First-principles data

MgZn2O3 (space group I-4m2, #119), neutral Mg-on-Zn antisite defect (Mg_Zn), under -2.4% of biaxial strain in the (001) plane, 30-atom cell, from the pure elements; RPBE (remark: doubtful: it includes the strain energy of another functional's geometry); E_f: -2.4 eV
HfTaSi (space group Pnma); PET-MAD-S 1.6 (machine-learned potential) (remark: without LO-TO splitting); maximum zone-center phonon frequency (no LO-TO splitting): 386 cm-1
Cu2NiSn (space group Cmcm, #63); PBE; unit-cell edge length a: 5.403 Å; unit cell dimension b: 9.606 Å; length of lattice vector c: 4.312 Å; crystallographic density Dx: 9.038 g/cm³; avg. NN distance rNN: 2.593 Å; shortest interatomic distance: 2.543 Å
Bi2O2Se (space group I4/mmm); PBE0@PBE; computed band gap: 1.8 eV
CoNi2Si6 (space group Immm, #71), (100) face, 5.7 Å film; PBEsol (remark: doubtful); DOS within ~0.2 eV of EF: 0.509 states/eV per atom
Al4PAs3 (space group Amm2), neutral As vacancy (site 2 of 2), 32-atom cell; r2SCAN+D3(BJ); net spin magnetic moment per cell: 1 Bohr magnetons; largest atomic spin magnetic moment: 0.071 Bohr magnetons
ordered Ge0.5Si0.5P (space group Cm, #8); PBEsol; shortest interatomic distance: 2.317 Å
Mg4CdSe5 (space group R3m); PBE; softest optical mode frequency at q = 0 (negative if unstable): 29.29 cm-1
ZrTiSnSiO8 (space group I-4m2, #119); RPBE (remark: doubtful: it includes the strain energy of another functional's geometry); E_form: -2.3 eV atom⁻¹
NbSSe (space group R3m, #160), 2D sheet, 2 layers; vdW-DF-cx; DOS within ~0.2 eV of EF: 0.900 states/eV per atom
MnZnBr4 (space group P2/m, #10), 2D sheet, 1 layer; LDA; total magnetic moment per atom: 0.8 μ_B/atom
Bh-ordered CoPt; MEAM (force field); V/N: 14 Å^3/atom [measured: CoPt (P4/mmm): volume 13.34 Å³/atom (diffraction)]
ordered Hf0.5Ti0.5N (space group P4/mmm, #123); PBEsol; DOS within ~0.4 eV of EF: 0.403 states/eV per atom
WMoSSe3 (space group P3m1, #156), neutral missing W atom (v_W), under -2% of biaxial strain in the (0001) plane, 24-atom cell, from the pure elements; PET-OMat-S+D3(BJ) (machine-learned potential); E_f: 5.0 eV
scheelite-type LuVO4; PBEsol; V/N: 11 Å^3/atom [measured: LuVO4 (I41/amd): volume 12.80 Å³/atom (298 K, diffraction)]
PtS2 (space group P-3m1, #164), 2D sheet, 1 layer; PBEsol; computed minimum direct band gap: 1.908 eV
β-FeB (space group Pnma, #62), (001) face, 4.0 Å film; PBE; avg. NN distance rNN: 1.872 Å; z_max − z_min of the slab's atomic positions: 2.856 Å; shortest interatomic distance: 1.674 Å
SnSSe (space group P2_1/m, #11), 2D sheet, 1 layer; HSE06@PBE; electron affinity: 5.0 eV
CrTaO4 (space group Pmn2_1, #31), (100) face, 6.1 Å film; WC; total magnetic moment per atom: 0.5 μ_B/atom
B4 MgSe, (10-10) face, 3.7 Å film; HSE06@PBE; computed band gap: 4.1 eV [measured: bulk MgSe (zinc blende, F-43m): band gap 4.05 eV (300 K)]
FeS (space group P4/nmm, #129); PET-OMat-S (machine-learned potential) (remark: doubtful: it includes the strain energy of another functional's geometry); E_form: -0.5 eV atom⁻¹ [measured: FeS (α, iron-rich pyrrhotite): formation enthalpy -100 kJ/mol]
Sc3In4GaBAl3N12 (space group P3, #143), neutral Li interstitial (Li_i), 24-atom cell; PBEsol; computed widest gap in the density of states around EF: 1.029 eV; computed electronic gap between occupied and empty levels: 0.000 eV
Li4BaSe2I2 (space group P4/mmm, #123), Bi incorporated on the Se sublattice (Bi_Se), 1 in 8; PBE+D4; computed widest gap in the density of states around EF: 0.401 eV; computed electronic gap between occupied and empty levels: 0.401 eV
2H-VTe2, 2D sheet, 4 layers; r2SCAN; electron affinity: 4.9 eV
MgCd2Te3 (space group P3m1, #156), Sb incorporated on the Te sublattice (Sb_Te) (next to 4 Cd), 1 in 12; HSE06 (remark: doubtful); computed widest gap in the density of states around EF: 1.406 eV
LaY3O6 (space group P3m1, #156); r2SCAN+rVV10; V/N: 14 Å^3/atom
WC-type CrC (space group P-6m2); PBEsol; computed band gap: 0.0 eV
ordered In0.5Al0.5P (space group P-4m2, #115), neutral missing P atom (v_P) (next to 4 In), under -1% of biaxial strain in the (001) plane, 32-atom cell, from the pure elements; MACE-MPA-0 (machine-learned potential); E_f: 1.6 eV
In2Al5GaO12 (space group P1, #1); PBE; electron band mass: 0.31 m0
wurtzite ZnS, neutral Li interstitial (Li_i), 36-atom cell; r2SCAN; maximum atomic displacement in the host lattice: 0.139 Å
2H-VS2, 2D sheet, 2 layers; LDA; WF: 6.2 eV
PbC2O4 (space group P-1, #2), 2D sheet, 1 layer; rev-vdW-DF2; E_vac − E_VBM: 6.1 eV